Computed values

Within DFT-PBE, Ce4AuZnCu2 (space group Pmmm) is found to have a volume of 22 Å^3/atom.
Within MACE-MPA-0 (machine-learned potential), SnSi3O8 (space group C2) (+3% biaxial strain in the (001) plane) is found to have an average in-plane stress (tensile positive) of 2.474 GPa.
Within DFT-PBEsol, gamma-Cu3Sn is found to have a density of 9.238 g/cm3, a nearest-neighbor distance averaged over all atoms of 2.624 Å, a unit-cell parameter a of 6.059 Å and a Cu-site bond length averaged over the 8 nearest neighbours of 2.624 Å. In the lab, it shows a = 6.117 Å (D0_3). In the lab, Cu3Sn (phase not stated) shows a density of 8.9 g/cm³ (298 K).
PbCu2O3 (space group Cmmm) was studied in DFT-PBEsol, where its theoretical electronic band gap equals 0.0 eV.
BaSrHf2O6 (space group R3m) was studied in revTPSS (remark: doubtful), where its m_h* (harmonic average over directions) equals 1.197 m0.
Within DFT-PBE, LaPd3Se4 (space group Pm-3n) is found to have a unit-cell parameter a of 7.125 Å, a density of 7.108 g/cm3, a nearest-neighbor distance averaged over all atoms of 2.590 Å, a shortest bond length from Se to its first coordination sphere of 2.519 Å and a longest Se bond length in the first coordination shell of 2.519 Å.
Ni4SiGe3 (space group Cm) (-2.4% uniaxial strain along [100]) was studied in DFT-PBEsol, where its average DOS within approximately ±0.2 eV of the Fermi level equals 0.381 states/eV per atom, its strain energy E_s equals 4.007 meV/atom and its uniaxial stress (+ tensile, − compressive) equals -4.150 GPa.
Within PET-OMAD-S (machine-learned potential), β-tridymite SiO2 (+1.6% uniaxial strain along [0001], other dimensions held) is found to have a lowest ω_opt(Γ) (< 0 if imaginary) of -58.13 cm-1.
ZrTiSi4 (space group Amm2) was studied in DFT-PBE, where its average DOS within approximately ±0.2 eV of the Fermi level equals 0.235 states/eV per atom.
Within DFT (LDA), MgSnP2C2 (space group Pmm2) (remark: doubtful: it relaxed to a cell whose proportions differ from the given one's by over 8%) is found to have an average DOS within approximately ±0.2 eV of the Fermi level of 0.331 states/eV per atom.
Within vdW-DF2, BaAlGa (space group P-6m2) is found to have a second-order elastic constant C13 of 13.51 GPa, a second-order elastic constant C33 of 57.97 GPa, a second-order elastic constant C44 of 19.13 GPa, a Hill-averaged Poisson ratio of 0.212, an isotropic aggregate V_P of 3.917 km/s and a transverse wave speed c_T in a polycrystalline solid of 2.367 km/s.
Within PET-MAD-S 1.6 (machine-learned potential), V3PdCu3Zn (space group P4mm) is found to have an isotropic shear modulus μ (Hill approximation) of 58.61 GPa, a Hill Young's modulus E_H of 155.7 GPa, a second-order elastic constant C11 of 190.0 GPa, a second-order elastic constant C12 of 136.2 GPa, a second-order elastic constant C13 of 129.2 GPa and a second-order elastic constant C33 of 189.5 GPa.
TaGe2 (space group P6222) (+1.5% uniaxial strain along [0001]) was studied in DFT-PBEsol, where its average Poisson strain equals -0.274 %.
Within PBE0, perovskite LuCrO3 (at 3 GPa) (remark: not the ground state) is found to have a maximum spin magnetic moment on a single atom of 2.407 Bohr magnetons. Experiment gives LuCrO3 (Pnma) an ordered moment of 2.76 μB (for Cr, at 1.5 K, by neutron diffraction, on a powder).
Within PW91, Na3SI (space group Pm-3m) (started as R32) is found to have a theoretical direct band gap of 2.491 eV.
Mo2SSe2Te (space group P3m1) (+2.25% shear strain between [11-20] and [0001]) was studied in DFT-HSE06, where its theoretical electronic band gap equals 0.8 eV.
W2SSeTe2 (space group P3m1) (at 2 GPa) was studied in r2SCAN+rVV10, where its electron effective mass m* equals 0.46 m0.
fluorite-type CoSi2 (space group Fm-3m) (-2% uniaxial strain along [111]) was studied in PET-MAD-S 1.6 (machine-learned potential), where its strain energy E_s equals 3.705 meV/atom and its uniaxial stress (+ tensile, − compressive) equals -4.813 GPa.
Within MACE-MPA-0 (machine-learned potential), TaNb3As2P2 (space group Cm) is found to have a lowest ω_opt(Γ) (< 0 if imaginary) of 108.6 cm-1.
Ni3As4O14 (space group P-1) was studied in DFT-r2SCAN, where its maximum spin magnetic moment on a single atom equals 1.880 Bohr magnetons.
Within r2SCAN+D3(BJ)-ATM, NbCl5 (space group I4/m) is found to have an E_f of -1.5 eV atom⁻¹. Experimentally, NbCl5 (C2/m) has a formation enthalpy of -1.378 eV per atom (at 298 K).
Within DFT-PBE, Ta2Tc3Fe (space group P6_3/mmc) is found to have a maximum spin magnetic moment on a single atom of 1.560 Bohr magnetons.
NbW2Ge3Si3 (space group I4mm) was studied in DFT-PBEsol, where its E_f equals -0.3 eV atom⁻¹.
Within DFT-HSE06, xenotime-type ScPO4 (+1.5% uniaxial strain along [110]) is found to have a theoretical direct band gap of 7.092 eV.
Cd5S3Se2 (space group R3m) (-1% biaxial strain in the (0001) plane) was studied in DFT-PBEsol, where its volume equals 26 Å^3/atom.
La2BiAlO6 (space group I4/m) was studied in PET-OMat-S (machine-learned potential), where its volume equals 14 Å^3/atom.
A sheet of ReMoS2Se2 (+1.5% biaxial strain in its plane) was studied in rev-vdW-DF2, where its average DOS within approximately ±0.2 eV of the Fermi level equals 0.579 states/eV per atom.
Within WC, Ga4AlAs5 (space group I-4) is found to have a theoretical electronic band gap of 0.6 eV. Measurements on Al0.2Ga0.8As (alloy, F-43m) find a band gap of 1.7 eV (film, host layers of quantum well solar cell).
GeSnO4 (space group Cmmm) was studied in TASK, where its electron effective mass m* equals 0.23 m0.
Hf3ZrNb2N6 (space group P3m1) was studied in DFT-r2SCAN, where its unit-cell parameter a equals 3.176 Å, its unit-cell parameter c equals 15.58 Å, its density equals 10.94 g/cm3, its nearest-neighbor distance averaged over all atoms equals 2.227 Å, its shortest bond length from Hf to its first coordination sphere equals 2.197 Å and its longest Hf bond length in the first coordination shell equals 2.278 Å.
Within PET-OMat-S (machine-learned potential), MgZn3O4 (space group I-42m) (-0.75% biaxial strain in the (100) plane) is found to have a volume of 12 Å^3/atom.
Within SCAN, Hf2TiVN4 (space group Cmmm) (+2% biaxial strain in the (001) plane) (remark: doubtful) is found to have a volume of 11 Å^3/atom.